With PBE+D3(BJ), we obtain for WReS3Se [P3m1, no. 156] a density of 8.366 g/cm³, a mean distance to the nearest neighbour of 2.421 Å, a lattice constant a of 3.221 Å, a lattice constant c of 12.04 Å and a mean distance from the W site to its 6 nearest neighbours of 2.474 Å.

With PBEsol, we obtain for In4Al2P3Sb3 [P3m1, no. 156] a density of 4.784 g/cm³, a mean distance to the nearest neighbour of 2.572 Å, a lattice constant a of 4.299 Å, a lattice constant c of 21.06 Å and a mean distance from the P site to its 4 nearest neighbours of 2.572 Å.

With PBEsol, we obtain for TiPdNi2Ge4 [Pm, no. 6] a density of 7.868 g/cm³, a mean distance to the nearest neighbour of 2.430 Å, a lattice constant a of 5.574 Å, a lattice constant b of 3.564 Å, a lattice constant c of 5.972 Å and a β of the conventional cell of 90.14 °.

Calculations on GeHf5N8 [F-43m, no. 216] with PBEsol yield a density of 10.13 g/cm³, a mean distance to the nearest neighbour of 2.045 Å, a lattice constant a of 8.904 Å and a mean distance from the Hf site to its first shell of neighbours of 2.166 Å.

Calculations on MnVS2Se2 [P-6m2] with PBE+D3(BJ) (remark: not the ground state) yield a density of 5.249 g/cm³, a mean distance to the nearest neighbour of 2.372 Å, a lattice constant a of 3.180 Å, a lattice constant c of 11.85 Å and a mean distance from the Mn site to its 6 nearest neighbours of 2.292 Å.

Calculations on LiMg6FeO8 [P4/mmm, no. 123] with PBE yield a density of 3.697 g/cm³, a mean distance to the nearest neighbour of 2.037 Å, a lattice constant a of 4.237 Å, a lattice constant c of 8.424 Å and a mean distance from the Fe site to its 6 nearest neighbours of 2.048 Å.

Calculations on ordered In0.5Ga0.25Al0.25N [P-42m, no. 111] with PBE yield a density of 5.898 g/cm³, a mean distance to the nearest neighbour of 1.998 Å, a lattice constant a of 4.735 Å, a lattice constant c of 4.801 Å and a mean distance from the N site to its 4 nearest neighbours of 2.065 Å.

With rev-vdW-DF2, we obtain for ZrWSe4 [P2/m, no. 10] a density of 7.387 g/cm³, a mean distance to the nearest neighbour of 2.598 Å, a lattice constant a of 6.095 Å, a lattice constant b of 3.518 Å, a lattice constant c of 6.196 Å and a β of the conventional cell of 90.01 °.

With PBEsol, we obtain for ordered K0.5Li0.5BiO3 [R3, no. 146] a density of 6.792 g/cm³, a mean distance to the nearest neighbour of 2.146 Å, a lattice constant a of 5.735 Å, a lattice constant c of 14.42 Å and a mean distance from the K site to its 6 nearest neighbours of 2.694 Å.

With r2SCAN, we obtain for ordered In0.5Ga0.5Sb [Pmn21, no. 31] a density of 5.574 g/cm³, a mean distance to the nearest neighbour of 2.695 Å, a lattice constant a of 4.484 Å, a lattice constant b of 8.992 Å, a lattice constant c of 6.326 Å and a mean distance from the Sb site to its 4 nearest neighbours of 2.749 Å.

Calculations on Ge2ZrHfO6 [P4/mmm] with PBE yield a density of 6.095 g/cm³, a mean distance to the nearest neighbour of 2.221 Å, a lattice constant a of 4.113 Å, a lattice constant c of 8.229 Å and a mean distance from the Ge site to its 12 nearest neighbours of 2.909 Å.

Calculations on In2GaAs3 [P3m1] with PBE yield a density of 5.234 g/cm³, a mean distance to the nearest neighbour of 2.584 Å, a lattice constant a of 4.278 Å, a lattice constant c of 10.49 Å and a mean distance from the As site to its 4 nearest neighbours of 2.622 Å.

With LDA, we obtain for TiTaN2 [P-6m2, no. 187] a density of 10.94 g/cm³, a mean distance to the nearest neighbour of 2.134 Å, a lattice constant a of 2.920 Å, a lattice constant c of 5.278 Å and a mean distance from the Ti site to its 6 nearest neighbours of 2.128 Å.

Measurements on SnO2 (Pbcn) find a = 4.714, b = 5.727, c = 5.214 Å (powder, X-ray diffraction, on the paper's own axes). Measurements on SnO2 (P42/mnm) find a density of 6.99 g/cm³. Calculations on scrutinyite-type tin dioxide with PBEsol yield a density of 6.989 g/cm³, a mean distance to the nearest neighbour of 2.042 Å, a lattice constant a of 4.743 Å, a lattice constant b of 5.753 Å, a lattice constant c of 5.250 Å and a mean distance from the Sn site to its 7 nearest neighbours of 2.243 Å.

With PBE+D3(BJ), we obtain for SnVS2Se2 [P-6m2] a density of 5.301 g/cm³, a mean distance to the nearest neighbour of 2.554 Å, a lattice constant a of 3.463 Å, a lattice constant c of 11.81 Å and a mean distance from the Sn site to its 6 nearest neighbours of 2.583 Å.

In the lab, RuSi (Pm-3m) shows a density of 8.5 g/cm³ (β, B2) and a = 2.9 Å (α, CsCl type). With PBEsol, we obtain for B2 ruthenium monosilicide a density of 8.698 g/cm³, a mean distance to the nearest neighbour of 2.521 Å, a lattice constant a of 2.911 Å and a mean distance from the Ru site to its 8 nearest neighbours of 2.521 Å.

With PBE, we obtain for PtCo5Al2 [R-3m] a density of 9.286 g/cm³, a mean distance to the nearest neighbour of 2.441 Å, a lattice constant a of 4.091 Å, a lattice constant c of 20.12 Å and a mean distance from the Co site to its first shell of neighbours of 2.577 Å.

With PBE, we obtain for Cu2Co3Ni3 [R-3m] a density of 8.873 g/cm³, a mean distance to the nearest neighbour of 2.432 Å, a lattice constant a of 3.994 Å, a lattice constant c of 19.51 Å and a mean distance from the Cu site to its 14 nearest neighbours of 2.605 Å.

With PBE, we obtain for ordered Si0.5Sn0.5 [P3m1, no. 156] a density of 4.362 g/cm³, a mean distance to the nearest neighbour of 2.589 Å, a lattice constant a of 4.260 Å, a lattice constant c of 10.67 Å and a mean distance from the Sn site to its 4 nearest neighbours of 2.693 Å.

As measured, Hf0.5Ti0.5O2 (Pbcn) has a density of 7.21 g/cm³. With PBEsol, we obtain for ordered Hf0.5Ti0.5O2 [P-4m2, no. 115] a density of 7.846 g/cm³, a mean distance to the nearest neighbour of 1.977 Å, a lattice constant a of 3.467 Å, a lattice constant c of 5.113 Å and a mean distance from the Ti site to its 4 nearest neighbours of 1.953 Å.

Experiment gives SnO (cubic or tetragonal) a density of 6.446 g/cm³. With PBE+D3(BJ), we obtain for tin monoxide (SnO) [Pmn21, no. 31] a density of 6.033 g/cm³ and a mean distance to the nearest neighbour of 2.153 Å.

With r2SCAN, we obtain for SnGe3O7 [C2] a density of 5.640 g/cm³, a mean distance to the nearest neighbour of 1.813 Å, a lattice constant a of 6.946 Å, a lattice constant b of 8.129 Å, a lattice constant c of 4.741 Å and a β of the conventional cell of 99.30 °.

With PBE, we obtain for Mg3CuO4 [P2/m, no. 10] a density of 4.324 g/cm³, a mean distance to the nearest neighbour of 2.105 Å, a lattice constant a of 5.192 Å, a lattice constant b of 3.020 Å, a lattice constant c of 9.990 Å and a β of the conventional cell of 100.6 °.

With PBE, we obtain for NbTiO4 [I-4m2, no. 119] a density of 4.523 g/cm³, a mean distance to the nearest neighbour of 2.004 Å, a lattice constant a of 3.922 Å, a lattice constant c of 9.777 Å and a mean distance from the Ti site to its 6 nearest neighbours of 2.018 Å.